With r2SCAN meta-GGA, we obtain for Sr2PdGa3 (Fmmm) an a-axis lattice constant of 8.849 Å, a lattice parameter b of 9.223 Å, a lattice parameter c of 14.88 Å, a D$_{calc}$ of 5.368 g/cc and an average distance from each atom to its closest neighbor of 2.777 Å.

With r2SCAN meta-GGA, we obtain for GaAlCu$_{2}$O$_{4}$ (P$\bar{6}$m2, hexagonal) an a-axis lattice constant of 2.905 Å, a lattice parameter c of 22.75 Å, a D$_{calc}$ of 5.749 g/cc and an average distance from each atom to its closest neighbor of 1.878 Å.

Calculations on Xe (P63/mmc) (at 1.5 GPa) with HSE06+D3 yield an a-axis lattice constant of 4.177 Å, a lattice parameter c of 6.820 Å, a D$_{calc}$ of 4.232 g/cc, an average distance from each atom to its closest neighbor of 4.176 Å, a d$_{min}$(Xe–first shell) of 4.176 Å and a distance from xenon to the furthest atom in its first coordination sphere of 4.177 Å. As measured, Xe (P63/mmc) has a = 4.34 Å (film, 26 K). As measured, Xe (fcc, Fm-3m) at ambient pressure has a density of 3.77 g/cm³.

Calculations on In$_{4}$SiO$_{8}$ (C2/m, monoclinic) (at p = 16 GPa) with r2SCAN meta-GGA yield an a-axis lattice constant of 12.74 Å, a lattice parameter b of 3.108 Å, a lattice parameter c of 9.311 Å, a D$_{calc}$ of 6.931 g/cc, an average distance from each atom to its closest neighbor of 1.928 Å and a d$_{min}$(Si–first shell) of 1.657 Å.

Calculations on NiLaCd$_{2}$ (Cmcm, orthorhombic) (+0.75% axial strain in the [010] direction) with r2SCAN meta-GGA yield an a-axis lattice constant of 4.293 Å, a lattice parameter b of 9.879 Å, a lattice parameter c of 8.184 Å, a D$_{calc}$ of 8.084 g/cc, an average distance from each atom to its closest neighbor of 2.725 Å and a d$_{min}$(Cd–first shell) of 2.770 Å. When NiLaCd2 (Cmcm) is measured, a = 4.272, b = 9.948, c = 8.165 Å (X-ray powder and single-crystal diffraction, on the paper's own axes).

With r2SCAN+D3(BJ), we obtain for MoCu$_{2}$Cl$_{6}$ (R3, rhombohedral) an a-axis lattice constant of 6.248 Å, a lattice parameter c of 17.32 Å, a D$_{calc}$ of 3.708 g/cc and an average distance from each atom to its closest neighbor of 2.230 Å.

Calculations on SiF$_{4}$ (silicon tetrafluoride) (C2/c, monoclinic) (biaxially strained by +2% in the (001) plane) with HSE06+D3 yield an a-axis lattice constant of 9.184 Å, a lattice parameter b of 4.513 Å, a lattice parameter c of 8.389 Å, a D$_{calc}$ of 2.232 g/cc, an average distance from each atom to its closest neighbor of 1.564 Å and a d$_{min}$(F–first shell) of 1.564 Å. In the lab, unstrained SiF4 (cubic, I-43m) shows a density of 2.12 g/cm³.

With r2SCAN meta-GGA, we obtain for stannite ZnCu$_{2}$GeTe$_{4}$ (biaxially strained by +1% in the (110) plane) an a-axis lattice constant of 6.034 Å, a lattice parameter c of 12.11 Å, a D$_{calc}$ of 5.844 g/cc, an average distance from each atom to its closest neighbor of 2.589 Å, a d$_{min}$(Te–first shell) of 2.563 Å and a distance from tellurium to the furthest atom in its first coordination sphere of 2.685 Å. In the lab, unstrained ZnCu2GeTe4 (I-42m) shows a = 5.999 Å (reported as stannite, Cu/Zn disorder likely, X-ray diffraction). In the lab, unstrained ZnCu2GeTe4 (stannite, I-42m) shows a density of 6.067 g/cm³ (300 K, X-ray).

Calculations on ZnHg$_{3}$S$_{4}$ (Amm2, orthorhombic) with DFT (PBEsol) yield an a-axis lattice constant of 4.051 Å, a lattice parameter b of 8.143 Å, a lattice parameter c of 11.55 Å, a D$_{calc}$ of 6.930 g/cc and an average distance from each atom to its closest neighbor of 2.439 Å.

Calculations on Li2AgAsSeS3 (Cm) with DFT (PBEsol) yield an a-axis lattice constant of 8.006 Å, a lattice parameter b of 7.908 Å, a lattice parameter c of 6.665 Å, a D$_{calc}$ of 3.637 g/cc, an average distance from each atom to its closest neighbor of 2.305 Å and an angle β between the conventional lattice vectors a and c of 126.4 deg.

With r2SCAN meta-GGA, we obtain for H4MnO2Cl2 (C2/m) (+1.5% uniaxial strain along [001]) (remark: not the ground state) an a-axis lattice constant of 7.308 Å, a lattice parameter b of 8.634 Å, a lattice parameter c of 3.739 Å, a D$_{calc}$ of 2.308 g/cc, an average distance from each atom to its closest neighbor of 1.377 Å and a d$_{min}$(H–first shell) of 0.976 Å. In experiments on H4MnO2Cl2 (C2/m), a = 7.406, b = 8.803, c = 3.688 Å (298 K, X-ray powder diffraction, on the paper's own axes). In experiments on unstrained H4MnO2Cl2 (C2/m), the density is 2.272 g/cm³ (pycnometry).

Calculations on VO$_{2}$ (vanadium dioxide) (Cmcm, orthorhombic) with r2SCAN meta-GGA yield an a-axis lattice constant of 5.573 Å and a lattice parameter b of 8.232 Å.

With rev-vdW-DF2, we obtain for ReVW$_{2}$S$_{8}$ (Imm2, orthorhombic) an a-axis lattice constant of 3.143 Å, a lattice parameter b of 24.63 Å, a lattice parameter c of 5.451 Å, a D$_{calc}$ of 6.779 g/cc and an average distance from each atom to its closest neighbor of 2.384 Å.

With DFT (PBEsol), we obtain for Fe2Ru9Cu (P4/mmm) (+1.5% biaxial strain in the (001) plane) an a-axis lattice constant of 3.760 Å, a lattice parameter c of 10.99 Å, a D$_{calc}$ of 11.60 g/cc, an average distance from each atom to its closest neighbor of 2.594 Å, a d$_{min}$(Ru–first shell) of 2.566 Å and a distance from ruthenium to the furthest atom in its first coordination sphere of 2.664 Å.

Calculations on MnSn$_{2}$ (manganese distannide) (I4/mcm, tetragonal) (+2.4% axial strain in the [001] direction) with DFT (PBEsol) yield an a-axis lattice constant of 6.474 Å, a lattice parameter c of 5.446 Å, a D$_{calc}$ of 8.508 g/cc, an average distance from each atom to its closest neighbor of 2.757 Å, a d$_{min}$(Sn–first shell) of 2.774 Å and a distance from tin to the furthest atom in its first coordination sphere of 3.463 Å. As measured, unstrained MnSn2 (I4/mcm) has a = 6.644, c = 5.421 Å (157 K, diffraction).

Calculations on Pd$_{2}$CoTi$_{3}$Ge$_{3}$ (Amm2, orthorhombic) (biaxially strained by -0.5% in the (001) plane) with r2SCAN meta-GGA yield an a-axis lattice constant of 3.710 Å, a lattice parameter b of 11.30 Å, a lattice parameter c of 6.352 Å, a D$_{calc}$ of 7.894 g/cc, an average distance from each atom to its closest neighbor of 2.472 Å and a d$_{min}$(Ti–first shell) of 2.619 Å.